* InGaP₂ in P3m1: HSE06@PBE theoretical bandgap 1.40 eV [observed: InGaP2 (alloy, F-43m): band gap 1.9 eV (295 K)]
* RbCr₂Mn₂O₈ in C2/m: PBE+U volume per atom 11.5 Å³/atom
* Nd₅Ni₆In₁₁ in Cmmm: GGA-PBE formation energy from the elements -0.42 eV/atom
* Cd₂Bi₂O₇ in Fd-3m: MACE-MPA-0 (machine-learned potential) formation energy from the elements -1.04 eV/atom
* CuSbCl₄ in C2/m: PBE+D3(BJ) (remark: doubtful) hole effective mass (harmonic mean over directions) 2.318 m₀
* TiVGa5 in Pmc21, +2% biaxial strain in the (010) plane: GGA-PBE density of states within about 0.4 eV of the Fermi energy 0.534 states/eV per atom, strain energy per atom 8.753 meV/atom, mean in-plane normal stress in the tension-positive convention 4.276 GPa
* Ba2ZrTiO6 in P4/mmm, -3% uniaxial strain along [110], other dimensions held: HSEsol theoretical lowest direct band-gap energy E_dir 3.835 eV
* RuCoNiSi₆ in P3m1: GGA-PBE unit-cell parameter a 3.838 Å, lattice parameter c 9.700 Å, mass per unit volume 5.195 g/cc, nearest-neighbor distance averaged over all atoms 2.334 Å, shortest Ru–neighbor distance in the first coordination shell 2.405 Å, distance from Ru to its farthest first-shell neighbor 2.528 Å
* Ge3Si2 in R3m: GGA-PBE (remark: doubtful) average electron effective mass 0.07 m₀
* Ba₂TiSnO₆ in Amm2, -1% uniaxial strain parallel to [001]: r²SCAN unit-cell parameter a 8.106 Å, b 5.801 Å, lattice parameter c 5.761 Å, mass per unit volume 6.585 g/cc, nearest-neighbor distance averaged over all atoms 2.130 Å, shortest Ba–neighbor distance in the first coordination shell 2.817 Å
* VO2 in Imma, spins ferromagnetic: r²SCAN largest on-site spin moment 1.091 Bohr magnetons
* B4 magnesium oxide: GGA-PBEsol theoretical bandgap 3.37 eV [observed: MgO (Fm-3m): band gap 7.8 eV]
* TaNbC2 in P-6m2: MACE-MPA-0 (machine-learned potential) volume per atom 13.1 Å³/atom
* NaLiS₂ in P3m1: HSE06@PBE theoretical bandgap 2.26 eV
* Hf₂SSe₂Te in P3m1, using the Mo₂SSe₂Te cell parameters: rev-vdW-DF2 density of states within about 0.2 eV of the Fermi energy 0.621 states/eV per atom
* Pt4Ni2CuAgAl8 in Imm2, +2% biaxial strain in the (001) plane: GGA-PBE density of states within about 0.4 eV of the Fermi energy 0.294 states/eV per atom, mean in-plane normal stress in the tension-positive convention 2.451 GPa